Compound	Space group	System	experiment	Method	Remark	Result
Mg1 Pt8	No. 139	-	-	SCAN+rVV10	doubtful: it includes the strain energy of another functional's geometry	formation energy -0.32 eV atom⁻¹
Au1 Br4 Cl2 Cs2 Cu1	No. 139	-1% uniaxial strain along [100]	-	HSE06	-	theoretical bandgap energy 1.29 eV
GaAlBAs2P	P21	-	-	HSE06	-	theoretical bandgap energy 1.32 eV
rubidium azide	No. 166	-	-	HSE06	-	average electron effective mass 0.90 m_e
Ga4AlPN6	R3	on the lattice of Ga4AlBN6	-	r2SCAN	-	mean nearest-neighbor separation 1.772 Å; average of the 4 shortest interatomic distances from the P site 1.613 Å
Cu3SbSe4	I-42m	-	formation enthalpy -178.6 kJ/mol, or -0.2314 eV/atom (298 K, EMF)	BLYP	doubtful: it includes the strain energy of another functional's geometry	formation energy -0.19 eV atom⁻¹
Br2 K4 O1	No. 139	+1% uniaxial strain along [110]	-	PBEsol	doubtful	directional harmonic mean hole mass ⟨1/mh*⟩⁻¹ 1.439 m_e
Co7Al	Fm-3m	+1.6% biaxial strain in the (001) plane, other dimensions held	-	PBEsol+DMFT	-	long-time d-shell moment in the paramagnet (maximum over sites) 0.839 Bohr magnetons; maximum equal-time d-shell moment 1.679 Bohr magnetons; quasi-particle mass in units of the bare band mass 2.269
ordered Sr₀.₈Ba₀.₂O	No. 87	-	-	PBEsol	-	B0 89 GPa
PdSe2	Pa-3	at 4 GPa	PdSe2 (Pbca) at ambient pressure: volume 21.20 Å³/atom (diffraction)	WC	-	volume 18.8 Å^3/atom
O10 Sb3 Sn2	No. 12	-	-	r2SCAN	-	theoretical density 6.316 g/cc; mean nearest-neighbor separation 2.039 Å; unit-cell parameter c 5.096 Å; β angle of the conventional unit cell 96.07 deg; average of the 4 shortest interatomic distances from the Sb site 2.083 Å
A15 Mo₃Ge	No. 223	-	-	PBEsol	-	electronic density of states near the Fermi level (within about 0.2 eV) 0.523 states/eV per atom
Ni7 Pt1 Sn8	No. 164	-2.25% uniaxial strain along [1-100]	-	HISS	-	electronic density of states near the Fermi level (within about 0.4 eV) 0.322 states/eV per atom; E_strained − E_unstrained 3.189 meV/atom; σ (uniaxial, tension positive) -2.513 GPa
Al1 Cl2 Ge8 H19 N2	No. 4	-	-	HSE06+D3	-	mean first-shell distance at the Ge site 1.658 Å
Pu1 Ru1	No. 221	-	-	r2SCAN	doubtful	electronic density of states near the Fermi level (within about 0.2 eV) 1.598 states/eV per atom; Fermi-surface average of vF 2.211 10⁵ m/s; spin polarisation in the vicinity of the Fermi level 66.08 %; maximum spin magnetic moment on a single atom 4.642 Bohr magnetons
Ga4 Pd1 Sc5	No. 123	-	-	PBEsol	-	a-axis lattice constant 3.323 Å; unit-cell parameter c 16.32 Å; theoretical density 5.622 g/cc; mean nearest-neighbor separation 2.857 Å
tungsten digermanide	No. 139	+1.2% biaxial strain in the (001) plane	-	r2SCAN	-	electronic density of states near the Fermi level (within about 0.2 eV) 0.193 states/eV per atom; Fermi-surface average of vF 4.526 10⁵ m/s; E_strained − E_unstrained 5.607 meV/atom; average in-plane stress (tensile positive) 4.934 GPa
N4 U1 W1	No. 123	-	-	SG4	doubtful: the cell is unstable against strain in DFT	elastic tensor component C11 449.0 GPa; elastic tensor component C12 324.3 GPa; elastic tensor component C13 163.1 GPa; elastic tensor component C33 567.7 GPa; elastic tensor component C44 -123.7 GPa
Co4 Fe1 Sn1 Zn2	No. 123	-	-	PBEsol	-	elastic tensor component C44 131.5 GPa; ν_VRH 0.326; longitudinal sound velocity vl (polycrystalline) 5.546 km/s; polycrystalline transverse sound velocity 2.821 km/s; elastic-constant Debye temperature TD 411.4 K
ordered CdS₀.₆Se₀.₄	No. 71	-	-	r2SCAN	-	volume 21.4 Å^3/atom
Mn2 Rh3 Sb1	No. 164	+3% biaxial strain in the (0001) plane, other dimensions held	-	PBEsol	-	magnetization M 1.59 μB/atom
alpha-tin monoxide	-	+1.2% uniaxial strain along [110]	-	r²SCAN+D3(BJ)	-	E_strained − E_unstrained 1.423 meV/atom; σ (uniaxial, tension positive) 2.221 GPa
Sr4TaNbO9	P3c1	-	-	PBEsol	-	theoretical Eg (direct) 4.000 eV
B2 Fe3	No. 127	at 6 GPa	-	LDA (VWN)	-	electronic density of states near the Fermi level (within about 0.2 eV) 0.882 states/eV per atom; spin polarisation in the vicinity of the Fermi level -24.32 %; maximum spin magnetic moment on a single atom 1.644 Bohr magnetons
C4 Cl3 Co1 O4 Pb1	No. 146	on the lattice of C4Cl3CoO4Sn	-	rVV10	-	theoretical Eg (direct) 1.525 eV
Al1 Ga3 S1 Se3	No. 156	-	-	PET-MAD-S 1.6+D3(BJ) (machine-learned potential)	-	wavenumber of the lowest-lying optical phonon at the Brillouin zone centre (negative if imaginary) 13.51 cm-1
C4 Cr1 Hf1 Zr2	No. 1	Cm order	-	HSE03	-	theoretical bandgap energy 0.00 eV
C2 Hf1 Zr2	No. 71	-	-	HSE06	-	formation energy -0.86 eV atom⁻¹
VPd6In	P4/mmm	-	-	r²SCAN+D3(BJ)	-	electronic density of states near the Fermi level (within about 0.2 eV) 0.604 states/eV per atom; spin polarisation in the vicinity of the Fermi level 39.04 %; maximum spin magnetic moment on a single atom 1.459 Bohr magnetons
Mo1 Ru1	No. 166	-	-	LDA	-	volume 14.0 Å^3/atom
Br6 Cs2 K1 Y1	No. 225	+3.6% biaxial strain in the (001) plane	-	HSE06	-	theoretical Eg (direct) 5.297 eV; E_strained − E_unstrained 9.787 meV/atom; average in-plane stress (tensile positive) 0.956 GPa
CaSnO3	R-3	-	volume 13.29 Å³/atom (diffraction)	SevenNet-0 (machine-learned potential)	-	volume 13.9 Å^3/atom